{"compound": "Al8SbAs7", "space_group": "F-43m", "method": "r2SCAN", "rms atomic displacement of aluminum per Cartesian direction at 0 K [Å]": 0.052, "rms atomic displacement of antimony per Cartesian direction at 0 K [Å]": 0.038, "rms atomic displacement of arsenic per Cartesian direction at 0 K [Å]": 0.041}
{"compound": "Ti2B3", "space_group": "Cmcm", "method": "r2SCAN", "Ti phonon band center [cm-1]": 304, "B phonon band center [cm-1]": 637}
{"compound": "manganese scandium selenide (MnSc₂Se₄)", "space_group": "Fd-3m", "system": "at 300 K", "method": "r2SCAN", "lattice thermal conductivity κL [W m⁻¹ K⁻¹]": 6.0, "monoisotopic lattice thermal conductivity [W m⁻¹ K⁻¹]": 6.1, "polycrystalline lattice thermal conductivity (100 nm grain size) [W m⁻¹ K⁻¹]": 3.1, "phonon thermal diffusivity [mm²/s]": 3.7, "volumetric specific heat at constant volume [MJ/(m³ K)]": 1.60, "heat-capacity-weighted phonon–phonon linewidth in per cent of frequency": 1.3}
{"compound": "LuYO₂(O₂)", "space_group": "Cm", "method": "r2SCAN", "rms atomic displacement of lutetium per Cartesian direction at 298 K [Å]": 0.061, "rms atomic displacement of yttrium per Cartesian direction at 298 K [Å]": 0.062, "rms atomic displacement of oxygen per Cartesian direction at 298 K [Å]": 0.074}
{"compound": "Fe-Co compound Fe₁₅Co", "space_group": "Pm-3m", "method": "PBEsol", "EPC constant λ for minority-spin electrons": 0.26, "minority-spin transport electron-phonon coupling constant": 0.28}
{"compound": "magnesium scandium rhodium oxide (MgScRhO₄)", "space_group": "Imma", "method": "r2SCAN + SOC", "Seebeck coefficient at zero doping and T = 900 K [uV/K]": -468}
{"compound": "tin sulfide (SnS₂)", "space_group": "R-3m", "observed": "SnS2 (CdI2 type, P-3m1): size of the birefringence 0.69 (single crystal, at 690 nm); SnS2 (P-3m1): electronic permittivity 5.7 (along c), refractive index 2.16 (at 589 nm, least principal value)", "method": "r2SCAN and r2SCAN+rVV10", "ε∞": 6.39, "phonon contribution to the static permittivity": 6.22, "real part of the refractive index": 2.53, "Δn": 0.538, "reflectance in the transparent region below the gap": 0.187, "optical polarizability [Å³ per formula unit]": 10.7}
{"compound": "GdY7O12", "space_group": "I212121", "system": "at 300 K", "method": "r2SCAN", "percentage ratio of third-order to harmonic forces under classical thermal sampling": 14, "four-phonon scattering as a percentage of all scattering of heat-carrying phonons": 2, "coherences' conductivity κC as a percentage of total lattice thermal conductivity": 6}
{"compound": "β-V₂O₅", "space_group": "P2₁/m", "method": "r2SCAN+rVV10", "max. phonon frequency [cm-1]": 1123, "zone-center wavenumber νLO of the highest longitudinal mode [cm-1]": 1123, "centroid of the phonon DOS [cm-1]": 425, "Debye characteristic temperature from the first moment of the phonon spectrum [K]": 816, "widest gap in the phonon density of states [cm-1]": 84, "zero-point energy (ZPE) [meV/atom]": 79.1}
{"compound": "barium tin fluoride (BaSnF₄)", "space_group": "P4/nmm", "system": "mobile electrons", "method": "HSE06 + SOC", "thermopower at 600 K for a doping level of 1e+18 cm⁻³ [uV/K]": -626, "thermopower at 600 K for a doping level of 1e+19 cm⁻³ [uV/K]": -428, "thermopower at 600 K for a doping level of 1e+20 cm⁻³ [uV/K]": -230, "thermopower at 600 K for a doping level of 1e+21 cm⁻³ [uV/K]": -55}
{"compound": "Y₂CBr₂", "space_group": "R-3m", "method": "r2SCAN+rVV10", "average on-site harmonic force constant for yttrium [N/m]": 160, "average on-site harmonic force constant for carbon [N/m]": 123, "average on-site harmonic force constant for bromine [N/m]": 76}
{"compound": "cesium cobalt fluoride (CsCoF₃)", "space_group": "C2/m", "method": "HSE06", "ε∞": 2.39, "real part of the refractive index": 1.55, "Δn": 0.017, "reflectance in the transparent region below the gap": 0.046, "optical polarizability [Å³ per formula unit]": 6.29}
{"compound": "Ge₂O₃", "space_group": "R-3", "method": "r2SCAN+rVV10 and r2SCAN", "effective LO phonon energy ħω_LO [meV]": 76}
{"compound": "Y3ScO6", "space_group": "Cmc21", "method": "r2SCAN", "maximum Pockels coefficient r_max [pm/V]": 4.45, "max. electro-optic FOM (n³r) [pm/V]": 38.0, "max. EO figure of merit n³r/εr (εr parallel to the field) [pm/V]": 2.12}
{"compound": "CsIO3", "space_group": "R3m", "system": "at 300 K", "method": "r2SCAN", "lattice thermal conductivity κL [W m⁻¹ K⁻¹]": 1.1, "monoisotopic lattice thermal conductivity [W m⁻¹ K⁻¹]": 1.1, "polycrystalline lattice thermal conductivity (100 nm grain size) [W m⁻¹ K⁻¹]": 0.96, "phonon thermal diffusivity [mm²/s]": 0.67, "volumetric specific heat at constant volume [MJ/(m³ K)]": 1.66, "heat-capacity-weighted phonon–phonon linewidth in per cent of frequency": 6.0}
{"compound": "Ba₄MgSi₂N₆", "space_group": "Fddd", "system": "free holes", "method": "HSE06 + SOC", "thermopower at 300 K for a doping level of 1e+18 cm⁻³ [uV/K]": 700, "thermopower at 300 K for a doping level of 1e+19 cm⁻³ [uV/K]": 502, "thermopower at 300 K for a doping level of 1e+20 cm⁻³ [uV/K]": 306, "thermopower at 300 K for a doping level of 1e+21 cm⁻³ [uV/K]": 124}